First-principles data

## double perovskite AlLiNa2H6, +2% uniaxial strain along [110], other dimensions held
HSE06@PBE results
theoretical lowest direct band-gap energy E_dir: 3.846 eV

## FeRhAsBi (P3m1)
PET-OMat-S (machine-learned potential) results
remark: not the ground state; without LO-TO splitting
highest optical phonon frequency at Γ: 231 cm⁻¹

## FeB-type TiSi (Pnma), -0.8% uniaxial strain along [010]
LAK results
N(E) within ~0.2 eV of E_F: 0.264 states/eV per atom

## monoclinic NbMnO4 (P2/c)
CHGNet 0.3.0 (machine-learned potential) results
remark: not the ground state
softest optical mode frequency at q = 0 (negative if unstable): -173.2 cm⁻¹

## orthorhombic Al4PAs2Sb (Pmm2), +0.5% uniaxial strain along [001]
GFN1-xTB (tight binding) results
volume: 22.4 Å³/atom

## tetragonal Al2AgCo (P4/mmm)
r2SCAN results
N(E) within ~0.2 eV of E_F: 0.227 states/eV per atom
⟨v_F⟩: 8.937 10⁵ m/s
spin polarisation in the vicinity of the Fermi level: 21.62 %
largest local spin magnetic moment μ_spin: 0.731 μB

## Ag, at 4 GPa
PBE results
volume: 17.1 Å³/atom
experimental value: Ag (Fm-3m) at ambient pressure: volume 17.06 Å³/atom (diffraction)

## CuIn2Al3O8 (Cm), +1.6% biaxial strain in the (001) plane
LDA results
net magnetic moment μ: 0.00 Bohr magnetons per atom

## tetragonal Al2NiNb (I-4m2), +3% biaxial strain in the (001) plane
PBEsol results
a: 3.887 Å
c lattice constant: 7.814 Å
theoretical density: 5.784 g/cm3
⟨d_NN⟩: 2.748 Å
shortest center-to-vertex distance in the Ni coordination polyhedron: 2.748 Å
maximum distance from Ni to its first-shell neighbors: 2.756 Å

## high quartz (SiO2)
MS2 results
electron band mass: 0.51 m_0
experimental value: SiO2 (amorphous): electron mass 0.5 m_e (film, tunnelling effective mass, thermally grown thin oxide, Fowler-Nordheim tunnelling)

## orthorhombic W2Mo (Fmmm)
MACE-MPA-0 (machine-learned potential) results
volume: 15.9 Å³/atom

## orthorhombic IrRuO4 (Cmmm)
PBEsol results
formation energy per atom: -1.04 eV atom⁻¹

## cubic Cr4FeMnS8 (F-43m)
MACE-MPA-0 (machine-learned potential) results
remark: not the ground state
volume: 18.3 Å³/atom

## orthorhombic Ti3NbSi2Ge2 (Pmmm), +1.5% uniaxial strain along [001]
PBE results
volume: 15.8 Å³/atom

## trigonal ordered Mg0.5Cd0.5Te (P3m1)
PBE results
softest optical mode frequency at q = 0 (negative if unstable): 31.79 cm⁻¹

## trigonal SbGaN2 (P3m1)
LDA results
softest optical mode frequency at q = 0 (negative if unstable): 69.32 cm⁻¹

## Pr2VCrO6 (P4/mmm)
TPSS results
net magnetic moment μ: 0.90 Bohr magnetons per atom

## monoclinic H2CdSnO4 (P2/m), on the lattice of H2CdGeO4
mBJ results
theoretical lowest direct band-gap energy E_dir: 3.532 eV

## trigonal ZrHf2Se6 (P-3m1), +1.6% biaxial strain in the (0001) plane, other dimensions held
SevenNet-0+D3(BJ) (machine-learned potential) results
softest optical mode frequency at q = 0 (negative if unstable): 19.00 cm⁻¹

## hexagonal AlScLa2O6 (P-6m2)
mBJ results
hole effective mass (harmonic mean over directions): 2.801 m_0

## rhombohedral BiOF (R-3m), -1.2% biaxial strain in the (0001) plane
PBEsol results
remark: without LO-TO splitting
highest optical phonon frequency at Γ: 470 cm⁻¹

## SiGe (I-4m2), -0.8% biaxial strain in the (001) plane
GFN1-xTB (tight binding) results
theoretical energy band gap: 0.25 eV
experimental value: Si0.5Ge0.5 (alloy, amorphous): optical gap 1.45 eV (film, hydrogenated a-Si,Ge:H, about 50 at.% Ge, glow discharge, Tauc plot)

## CsCl-type IrGa (Pm-3m)
PW91 results
remark: doubtful: differences from other cells or methods may come from unequal k-meshes, smearings or other settings
bulk modulus K: 223 GPa

## monoclinic Pd3PtGeSi3 (Pm)
PET-OMat-S (machine-learned potential) results
formation energy per atom: -0.53 eV atom⁻¹

## orthorhombic TiLi4O4 (Cmcm), +4.5% shear strain between [001] and [010]
PBEsol results
⟨d_NN⟩: 1.878 Å
shortest center-to-vertex distance in the O coordination polyhedron: 1.823 Å
maximum distance from O to its first-shell neighbors: 2.142 Å

## Ga2AlInAsBi3 (Cm), -1% uniaxial strain along [010]
PBEsol results
remark: doubtful
N(E) within ~0.2 eV of E_F: 0.079 states/eV per atom

## monoclinic ordered Ga1.5Al0.5O3 (Cm), -1.5% biaxial strain in the (001) plane
PET-OMat-S (machine-learned potential) results
volume: 10.4 Å³/atom

## InPS4 (I-4), -1% biaxial strain in the (001) plane
SevenNet-0 (machine-learned potential) results
volume: 25.5 Å³/atom
experimental value: unstrained InPS4 (I-4): volume 23.87 Å³/atom (diffraction)

## orthorhombic TaY3O7 (Cmcm), +2% biaxial strain in the (001) plane
PBE results
maximum distance from Y to its first-shell neighbors: 2.696 Å
strain perpendicular to the (001) plane: -1.296 %

## fluorite-type HgF2, at 2.5 GPa
PBEsol results
softest optical mode frequency at q = 0 (negative if unstable): 202.6 cm⁻¹
refractive index difference n_e − n_o: 0.000

## VSe2 (Imma)
PBEsol results
theoretical density: 3.457 g/cm3
⟨d_NN⟩: 2.329 Å
a: 4.807 Å
lattice parameter b: 7.486 Å
c lattice constant: 11.16 Å
average distance from the Se site to its first coordination shell: 2.384 Å

## Al
EAM (force field) results
Hill shear modulus: 30.20 GPa
aggregate Young's modulus Y (VRH): 80.37 GPa
C11: 116.7 GPa
C12: 60.25 GPa
C44: 31.61 GPa
Hill-averaged Poisson ratio: 0.331
experimental value: shear modulus 25 GPa (approximate), Young's modulus 70 GPa (thin rod), C11 106.75 GPa (single crystal, 298 K), C12 60.9 GPa (fcc, single crystal, 298 K), C44 28.5 GPa (single crystal, 293 K, ultrasonic), Poisson's ratio 0.345 (isotropic)